Computed values

GW (G₀W₀@r2SCAN) run on B3 MgTe finished: theoretical band gap = 4.02 eV; vs measured: band gap = 3.5 eV (quoted in the Experimental column of Table 1)
DFT-LDA run on Ag2CuPS4 (I-4) finished: volume = 18.9 Å³/atom
optB88-vdW run on Ba2HFI2 (P-4m2, #115) finished: elastic constant C33 = 39.55 GPa, elastic constant C44 = 20.96 GPa, Poisson's ratio (Hill average) = 0.277, longitudinal speed of sound in a polycrystal = 3.323 km/s, transverse speed of sound in a polycrystal = 1.847 km/s, elastic Debye temperature = 199.6 K
DFT (PBEsol) run on Cs2SnZn2Te4 (C2/m) (remark: doubtful) finished: static dielectric constant = 19.7